{"compound": "LaCu10In", "space_group": "Pmmm", "system": "neutral copper vacancy (V_{Cu}) (site 1 of 5), periodic cell with 24 atoms", "method": "r²SCAN+SOC", "mean density of states in a window of roughly ±0.4 eV centred on EF [states/eV per atom]": 0.397}
{"compound": "Rb2CuCl2Br2", "space_group": "Cmce", "system": "(001) surface, 10.7 Å film", "method": "LDA+U", "remark": "doubtful", "net spin moment [μ_B/atom]": 0.14}
{"compound": "YTaN2O", "space_group": "Pmc21", "system": "neutral oxygen vacancy (V_{O}), periodic cell with 40 atoms", "method": "r²SCAN+rVV10", "calculated widest DOS gap near the Fermi level EF [eV]": 1.456, "calculated E_gap (HOMO-LUMO) [eV]": 0.914, "measured": "undoped YTaN2O (alloy, Pnma): band gap 2.1 eV (diffuse reflectance)"}
{"compound": "AgCu2Al2In2", "space_group": "Amm2", "method": "DFT-HSE06", "mean density of states in a window of roughly ±0.4 eV centred on EF [states/eV per atom]": 0.311}
{"compound": "Tl2PtCl4Br2(101) surface", "space_group": "I4/mmm", "system": "11.4 Å thick", "method": "HISS", "conduction band minimum below the vacuum level [eV]": 4.65}
{"compound": "NbRu2RhAl2(110) surface", "space_group": "P4mm", "system": "4.3 Å thick", "method": "DFT-HSE06", "remark": "doubtful: it includes the strain energy of another functional's geometry", "surface energy σ [J m-2]": 2.36}
{"compound": "Y2Ni6B", "system": "(111) film, about 9 Å thick (on the ordered crystal's own axes), with Dy for the outermost Y", "method": "DFT-PBEsol", "mean density of states in a window of roughly ±0.2 eV centred on EF [states/eV per atom]": 1.177, "spin polarization near EF [%]": -69.60, "maximum local spin moment [μB]": 4.698}
{"compound": "Zn6S3Se2Te", "space_group": "P3m1", "system": "substitutional lithium impurity at the zinc site (Li_{Zn}) (site 4 of 6), site fraction 1/18", "method": "DFT-r2SCAN", "remark": "doubtful", "net spin magnetic moment per cell [μB]": 0.250, "maximum local spin moment [μB]": 0.069}